PBEsol run on Ti₂HfCN₂ (I4/mmm, tetragonal) finished: lattice constant a = 3.101 Å, lattice constant c = 12.92 Å
PBEsol run on CdMnZnTe3 (Imm2) finished: lattice constant a = 4.412 Å, lattice constant b = 4.423 Å, lattice constant c = 18.76 Å, density = 5.584 g/cm³, mean distance to the nearest neighbour = 2.681 Å, shortest distance between two atoms = 2.642 Å
PBEsol run on ZnBi (Pbca) finished: lattice constant a = 6.370 Å, lattice constant b = 7.923 Å, lattice constant c = 8.278 Å, density = 8.724 g/cm³, mean distance to the nearest neighbour = 2.680 Å, shortest distance between two atoms = 2.635 Å
PBE run on MnGaGe (P4/nmm, tetragonal) finished: lattice constant a = 3.943 Å, lattice constant c = 5.874 Å, density = 7.176 g/cm³, mean distance to the nearest neighbour = 2.530 Å, shortest distance between two atoms = 2.518 Å [experimental value: a = 3.966, c = 5.885 Å]
PBE run on Ti₂CN (P4/mmm, tetragonal), O dopant on a N site (O_N), with 25% oxygen finished: lattice constant a = 3.037 Å, lattice constant c = 4.293 Å, mean distance from the doped site to its 6 nearest neighbours = 2.197 Å, change in volume per atom = 0.387 %
PBE run on NaLiAl₂O₄ (Pc, monoclinic), Zn dopant on a Li site (Zn_Li), 1 of 4 replaced finished: lattice constant a = 5.139 Å, lattice constant b = 6.900 Å, lattice constant c = 5.457 Å, mean distance from the doped site to its 3 nearest neighbours = 2.212 Å, change in volume per atom = 2.318 %
LDA run on SnSiGe₂ (P3m1, trigonal), Sb dopant on a Sn site (Sb_Sn), +2% biaxial strain in the (0001) plane, 1/9 doping finished: lattice constant a = 4.146 Å, lattice constant c = 6.699 Å, mean distance from the doped site to its 4 nearest neighbours = 2.620 Å, change in volume per atom = -0.004 %
r2SCAN run on tantalum phosphide (I4₁md, tetragonal) finished: lattice constant a = 3.324 Å, lattice constant c = 11.40 Å, density = 11.17 g/cm³, mean distance to the nearest neighbour = 2.526 Å, mean distance from Ta to its 6 nearest neighbours = 2.532 Å [experimental value: a = 3.318, c = 11.339 Å (295 K, powder X-ray diffraction), density = 11.143 g/cm³ (X-ray)]